Simulation summary

| crystal | space group | case | theory | remark | computed band gap [eV] | experiment |
|---|---|---|---|---|---|---|
| Hf3ZrS6Se2 | C2/m | - | PBE0 | - | 2.03 | - |
| CsCrSe2 | R-3m | - | HSE06 | - | 1.81 | - |
| MgAu2SiS4 | I-42m | - | r2SCAN | - | 0.97 | - |
| CaSnCl4 | C2/m | - | r2SCAN+rVV10 | - | 3.20 | - |
| WO3 (tungsten trioxide) | P-421m | uniaxially strained by -0.8% along [001] | HSE06 | - | 2.58 | unstrained WO3 (P21/c): band gap = 2.7 eV |
| C6Al2Cl10N2S4 | P-1 | pressure: 1.5 GPa | HISS | - | 1.69 | - |
| Nb2C (diniobium carbide) | P-3m1 | (11-20) plane strained biaxially by +1% | r2SCAN | - | 0.00 | unstrained NbC0.5 (alloy, orthorhombic): band gap = 0 eV (a metal, no gap) |
| GaBiSe2 | R-3m | - | HSE06 | - | 0.00 | - |
| Ba9Ge4O | I4/m | uniaxially strained by +1.5% along [001] | HSE06 | - | 0.38 | - |
| C14H8Se2 | P21/c | (100) plane strained biaxially by +1% | evGW@r2SCAN | - | 4.64 | - |
| GdZn5 | P6/mmm | - | BEEF-vdW | - | 0.00 | - |
| Mn8Al | I4/mmm | - | PBEsol+DMFT | - | 0.00 | - |
| Ta6V2Pd | Immm | uniaxially strained by +0.5% along [010] | HSE06 | - | 0.00 | - |
| CO2 | R-3c | at 4 GPa | DSH | - | 11.89 | - |
| Ag2AsOF5 | Imm2 | (001) plane strained biaxially by +1% | PBEsol+D3 | - | 1.48 | - |
| LaPS | Pnma | uniaxially strained by +3% along [100] | TASK | - | 0.88 | - |
| Ba2OTe | P4/nmm | (001) plane strained biaxially by -2% | r2SCAN | - | 2.19 | Ba2OTe (P4/nmm): optical gap = 2.93 eV (for light polarised perpendicular to c, at an unstated temperature, by optical absorption, on a thin flake of a single crystal) |
| Al2Ti2O7 | C2/c | pressure: 3 GPa | DD-RSH-CAM | - | 6.90 | - |
| La2GaTe | Cmcm | - | PBEsol | - | 0.00 | - |
| MoO3-II | P21/m | +3% shear strain between [100] and [010] | EV93 | - | 2.05 | unstrained MoO3 (orthorhombic layered, Pnma): band gap = 3.0 eV |
| C5FeO5 | C2/c | at 1 GPa | LAK | - | 3.77 | - |
| SrAu2SnSe4 | I222 | at 2 GPa | HSE06 | - | 1.18 | - |
| Sn3WTe2S2Se4 | Pm | - | rev-vdW-DF2 | - | 0.00 | - |
| Ag3TlZrS4 | P-43m | (001) plane strained biaxially by +1% | optB88-vdW | - | 1.88 | - |
| Ti4GeC2P | P-6m2 | uniaxially strained by +0.5% along [11-20] | MS-B86bl | - | 0.00 | - |
| Sc4Ru3Pd | Cmmm | - | LDA | - | 0.00 | - |
| SiAsS3 | C2/m | - | evGW0@r2SCAN | - | 2.59 | - |
| B20 RuGe | - | uniaxially strained by +0.75% along [001] | HSE06 | doubtful | 0.58 | unstrained RuGe (B20 cubic, P213): band gap = 0.15 eV (ceramic, electrical resistivity) |
| Ir2Ga5 | C2/c | uniaxially strained by -2% along [010] | HSE06 | - | 0.00 | - |
| Nb6NiCu | Pm-3 | - | HISS+SOC | - | 0.00 | - |
| Zn3Cd3S5Se | P1 | - | HSE06 | - | 2.53 | - |
| Pb3SnO | Pm-3m | - | SCAN+rVV10 | - | 0.00 | - |